InAlAs2 (P4/mmm); PET-OMat-S (machine-learned potential); shear modulus (VRH average) 29.20 GPa; E_Hill 76.92 GPa; c11 106.5 GPa; c12 69.15 GPa; c13 34.10 GPa; c33 142.5 GPa
KLaTi2O6 (P4/mmm); PBEsol; shear modulus (VRH average) 113.0 GPa; E_Hill 282.9 GPa; c11 333.4 GPa; c12 109.9 GPa; c13 111.9 GPa
Co4Ag3Al7 (P3m1); SevenNet-l3i5 (machine-learned potential); shear modulus (VRH average) 33.60 GPa; E_Hill 92.41 GPa; c11 159.3 GPa; c12 99.99 GPa; c13 97.49 GPa; c33 209.8 GPa
Mg2SnSiO6 (R3); rigid-ion Morse (force field); shear modulus (VRH average) 74.32 GPa; E_Hill 193.6 GPa; c11 328.6 GPa; c12 140.4 GPa; c13 76.71 GPa; c33 252.6 GPa
zinc-blende SiGe (F-43m); GFN1-xTB (tight binding); shear modulus (VRH average) 39.31 GPa; E_Hill 100.7 GPa; c11 114.7 GPa; c12 57.27 GPa; c44 48.54 GPa
Ba₂VCrO₆ (P4/mmm); CHGNet 0.3.0 (machine-learned potential); shear modulus (VRH average) 64.68 GPa; E_Hill 166.5 GPa; c11 192.4 GPa; c12 102.7 GPa; c13 94.02 GPa; c33 209.3 GPa
TaNbC₂ (Cm); MACE-MPA-0 (machine-learned potential); shear modulus (VRH average) 84.48 GPa; E_Hill 232.5 GPa; Poisson's ratio (Voigt–Reuss–Hill average) 0.376; longitudinal acoustic velocity (polycrystalline average) 6.350 km s⁻¹; transverse sound velocity v_t of the polycrystalline aggregate 2.831 km s⁻¹; elastic Debye temperature θ_D 418.5 K
V₂MnCoBi₂ (R3m); PBE; shear modulus (VRH average) 30.37 GPa; E_Hill 84.61 GPa; c11 168.1 GPa; c12 107.1 GPa; c13 115.0 GPa
SnGe2Se3 (P3m1); PET-MAD-S 1.6 (machine-learned potential) (remark: doubtful: it relaxed to a cell whose proportions differ from the given one's by over 8%); shear modulus (VRH average) 18.15 GPa; E_Hill 44.76 GPa; c11 73.77 GPa; c12 19.40 GPa; c13 23.50 GPa; c33 22.35 GPa
CdZrO3 (R3c); MACE-MPA-0 (machine-learned potential); shear modulus (VRH average) 59.24 GPa; E_Hill 158.1 GPa; c11 267.0 GPa; c12 142.0 GPa; c13 115.9 GPa; c33 187.6 GPa
wurtzite GaAs (P63mc); PBEsol; shear modulus (VRH average) 42.80 GPa; E_Hill 106.5 GPa; energy difference ΔE with respect to the zincblende phase 11.48 meV per atom; Poisson's ratio (Voigt–Reuss–Hill average) 0.245; empirical Vickers hardness estimate 6.462 GPa; vs experimental value: GaAs (F-43m): shear modulus = 46.6 GPa, Young's modulus = 116 GPa, Poisson's ratio = 0.24, Knoop hardness = 750 kgf/mm² (300 K)
SnGe₉ (Imm2); MACE-MPA-0 (machine-learned potential); shear modulus (VRH average) 35.60 GPa; E_Hill 90.81 GPa; Poisson's ratio (Voigt–Reuss–Hill average) 0.276; empirical Vickers hardness estimate 5.376 GPa; longitudinal acoustic velocity (polycrystalline average) 4.676 km s⁻¹; transverse sound velocity v_t of the polycrystalline aggregate 2.603 km s⁻¹
Hg4Se3Te (P3m1), on the lattice of Cd4Se3Te; PBEsol; shear modulus (VRH average) 12.34 GPa; E_Hill 34.39 GPa; c11 70.90 GPa; c12 49.00 GPa; c13 39.85 GPa; c33 83.04 GPa
Al₃PSb₂ (P3m1), cell parameters taken from Al₃AsSb₂; PBEsol; shear modulus (VRH average) 30.17 GPa; E_Hill 75.91 GPa; c11 94.07 GPa; c12 34.78 GPa; c13 24.65 GPa; c33 115.1 GPa
MgZnGa₄O₈ (F-43m); SevenNet-0 (machine-learned potential); shear modulus (VRH average) 64.03 GPa; E_Hill 169.6 GPa; c11 209.8 GPa; c12 136.2 GPa; c44 92.83 GPa; Poisson's ratio (Voigt–Reuss–Hill average) 0.324
Ti₅SiN₈ (R-3m); PET-MAD-S 1.6 (machine-learned potential); shear modulus (VRH average) 105.3 GPa; E_Hill 274.8 GPa; c11 417.9 GPa; c12 163.8 GPa; c13 140.3 GPa; c33 392.9 GPa
Cs₂AgInBr₃Cl₃ (Cmmm); PBEsol (remark: doubtful); shear modulus (VRH average) 10.96 GPa; E_Hill 28.69 GPa; Poisson's ratio (Voigt–Reuss–Hill average) 0.309; longitudinal acoustic velocity (polycrystalline average) 2.974 km s⁻¹; transverse sound velocity v_t of the polycrystalline aggregate 1.564 km s⁻¹; elastic Debye temperature θ_D 165.8 K
W2Se3Te (Imm2); PET-MAD-S 1.6+D3(BJ) (machine-learned potential); shear modulus (VRH average) 27.91 GPa; E_Hill 68.70 GPa; Poisson's ratio (Voigt–Reuss–Hill average) 0.231
AgCuAl₂ (P3m1); SevenNet-0 (machine-learned potential); shear modulus (VRH average) 27.71 GPa; E_Hill 76.24 GPa; c11 130.1 GPa; c12 88.78 GPa; c13 80.36 GPa; c33 161.4 GPa
PdCo2Pt3Ni2 (P4mm); EAM (force field); shear modulus (VRH average) 60.82 GPa; E_Hill 166.3 GPa; c11 305.8 GPa; c12 143.1 GPa; c13 188.0 GPa; c33 236.0 GPa
L10 NiPt (P4/mmm); EAM (force field); shear modulus (VRH average) 57.15 GPa; E_Hill 157.5 GPa; c11 301.0 GPa; c12 155.1 GPa; c13 195.6 GPa; c33 239.7 GPa
NbMoCN (P3m1); MACE-MPA-0 (machine-learned potential); shear modulus (VRH average) 127.7 GPa; E_Hill 339.4 GPa; c11 486.8 GPa; c12 229.6 GPa; c13 242.7 GPa; c33 582.6 GPa
YSc₆N₇ (R-3m); PET-OMat-S (machine-learned potential); shear modulus (VRH average) 143.2 GPa; E_Hill 342.2 GPa; c11 380.5 GPa; c12 94.72 GPa; c13 84.41 GPa; c33 394.8 GPa
Ta₃Mo₃C₄Si₂ (P-3m1); SevenNet-l3i5 (machine-learned potential); shear modulus (VRH average) 70.86 GPa; E_Hill 190.2 GPa; c11 292.5 GPa; c12 156.0 GPa; c13 171.4 GPa; c33 230.7 GPa